Calculated properties

CaYSi2 (space group Amm2, orthorhombic)
functional: r2SCAN meta-GGA
V/N: 22.5 A^3/atom

ordered Mo0.5W0.5Ge2 (space group Cmmm, orthorhombic), at 9 GPa
functional: DFT (PBEsol)
lowest q = 0 optical phonon frequency ν_opt (minus sign if imaginary): 129.3 cm-1

MgAgGaSe2S (space group P1, triclinic)
functional: GW (G0W0 from r2SCAN)
calculated band-gap energy: 1.80 eV

BaHN (space group I4mm)
functional: HSE06 hybrid DFT
V/N: 17.3 A^3/atom

ScAu2Al (space group Fm-3m)
functional: PET-OMAD-S (machine-learned potential)
formation energy: -0.73 eV atom⁻¹

Li2PdF3Cl (space group Amm2)
functional: PET-MAD-S 1.6 (machine-learned potential)
remark: without LO-TO splitting
highest-frequency Γ mode without LO–TO splitting: 508 cm-1

MgY3C (space group Pm-3m, cubic), +2% uniaxial deformation along [110]
functional: HSE06 hybrid DFT
V/N: 25.2 A^3/atom

4H-ZnS
functional: GW (G0W0 from HSE06)
calculated smallest valence-to-conduction band gap at the same k-point: 3.938 eV
lab value: band gap = 3.85 eV (4H)

Sr4O2SBr2 (space group C2/m, monoclinic)
functional: DFT-LDA
remark: doubtful: it includes the strain energy of another functional's geometry
formation energy: -2.63 eV atom⁻¹

Rb2CsTcO4 (space group I-4, tetragonal)
functional: DFT (PBEsol)
average electron effective mass: 1.44 m₀

BeZnSnPbSb4 (space group I-4, tetragonal)
functional: r2SCAN+SOC
D(E) averaged from about 0.2 eV below to about 0.2 eV above E_F: 0.083 states/eV per atom

ordered InAs0.25P0.75 (space group Pm-3m, cubic), +2% uniaxial deformation along [110]
functional: HSE06 hybrid DFT
V/N: 21.3 A^3/atom

GaAl2P2As (space group P3m1, trigonal)
functional: DFT (PBEsol)
V/N: 21.1 A^3/atom

BAl4SbAs4 (space group Imm2), at 6 GPa
functional: r2SCAN meta-GGA
lattice parameter a: 3.854 Å
b-axis lattice constant: 19.31 Å
lattice parameter c: 5.528 Å
volumetric mass density: 4.362 g/cm³
mean nearest-neighbour distance: 2.288 Å
⟨d_NN⟩ (B site, 4-fold coordination): 2.186 Å

Bi2O2Se (space group I4/mmm, tetragonal), at 2.5 GPa
functional: PET-OMAD-S (machine-learned potential)
Tr(κ_L)/3 at 300 K: 3.594 W/(m·K)
κ_L (⊥ c, 300 K): 4.340 W/(m·K)
κ_ph ∥ c at 300 K: 2.102 W/(m·K)
Tr(κ_L)/3 at 300 K with zero isotopic mass variance: 3.636 W/(m·K)
lab value: Bi2O2Se (I4/mmm) at ambient pressure: thermal conductivity = 1 W/(m K) (polycrystal, 295 K, measured total); Bi2O2Se (I4/mmm) at ambient pressure: thermal conductivity = 1.74 W/(m K) (single crystal, in the basal plane, 300 K, frequency-domain thermoreflectance), thermal conductivity = 0.92 W/(m K) (single crystal, along c, 300 K, frequency-domain thermoreflectance)

AlB2N3 (space group P3m1), at 2.5 GPa
functional: PET-OMat-S (machine-learned potential)
Tr(κ_L)/3 at 300 K: 105.1 W/(m·K)
κ_L (⊥ c, 300 K): 118.4 W/(m·K)
κ_ph ∥ c at 300 K: 78.59 W/(m·K)
Tr(κ_L)/3 at 300 K with zero isotopic mass variance: 112.1 W/(m·K)

stannite Cu2ZnGeSe4, under +3.6% shear between [001] and [100]
functional: r2SCAN meta-GGA
remark: doubtful: the gap is so narrow that the bands may be crossed or inverted
calculated band-gap energy: 0.09 eV
lab value: unstrained Cu2ZnGeSe4 (I-4): band gap = 1.38 eV (powder, diffuse reflectance)

ZrAu (space group Cmcm, orthorhombic), cell parameters taken from ZrRh
functional: vdW-DF2
D(E) averaged from about 0.2 eV below to about 0.2 eV above E_F: 1.085 states/eV per atom
average Fermi velocity: 2.572 10⁵ m/s

ordered PbS0.75Se0.25 (space group Pmmm, orthorhombic)
functional: DFT-LDA
Voigt–Reuss–Hill shear modulus: 33.78 GPa
modulus of elasticity (Hill average): 86.47 GPa
Poisson's ratio ν_H in the Hill approximation: 0.280
speed of sound (longitudinal, polycrystalline): 3.692 km s⁻¹
polycrystalline shear wave velocity: 2.041 km s⁻¹
θ_D from elastic constants: 229.4 K

InAl2N3 (space group P-3m1), +1.6% uniaxial strain along [11-20]
functional: HSE12
calculated smallest valence-to-conduction band gap at the same k-point: 4.478 eV

LiTiPtTl (space group F-43m)
functional: HSEsol
calculated band-gap energy: 1.20 eV

MgMoO4 (space group C2/c, monoclinic)
functional: HSE06 hybrid DFT
calculated band-gap energy: 4.30 eV
lab value: MgMoO4 (C2/m): optical gap = 4.97 eV (the energy at which the edge's Urbach tails converge, from 100 to 500 K, by optical absorption, on a single crystal)

Hf3N4 (space group C2/m, monoclinic), -2.25% (001) biaxial strain, out-of-plane dimension fixed
functional: HSE06 hybrid DFT
calculated smallest valence-to-conduction band gap at the same k-point: 1.767 eV
lab value: unstrained Hf3N4 (cubic (c-Hf3N4), I-43d): band gap = 1.8 eV

ordered Sn0.25Si0.75 (space group P3m1, trigonal), at 2 GPa
functional: HSE06 hybrid DFT
calculated smallest valence-to-conduction band gap at the same k-point: 0.746 eV

FeCuN (space group P4/nmm, tetragonal)
functional: r2SCAN meta-GGA
D(E) averaged from about 0.2 eV below to about 0.2 eV above E_F: 0.449 states/eV per atom
near-E_F spin polarization: -4.89 %
maximum site-projected spin moment: 3.184 μ_B

CuHg2AlS4 (space group I-4, tetragonal)
functional: HSE06 hybrid DFT
V/N: 22.0 A^3/atom

ReB2 (space group R-3m, rhombohedral)
functional: PET-OMAD-S (machine-learned potential)
lowest q = 0 optical phonon frequency ν_opt (minus sign if imaginary): 94.01 cm-1

LiSc2O3H (space group Immm, orthorhombic)
functional: PBEsol+U
calculated band-gap energy: 1.52 eV

HfZrSnS6 (space group P312, trigonal)
functional: TASK
harmonic average of the effective mass of holes over crystal directions: 0.966 m₀

Pt2S2SeTe (space group Pm)
functional: optB88-vdW
formation energy: -0.43 eV atom⁻¹

Sr3InO (space group Pm-3m, cubic)
functional: LAK
V/N: 29.2 A^3/atom

MgPt6Pd (space group Fm-3m)
functional: r2SCAN meta-GGA
formation energy: -0.36 eV atom⁻¹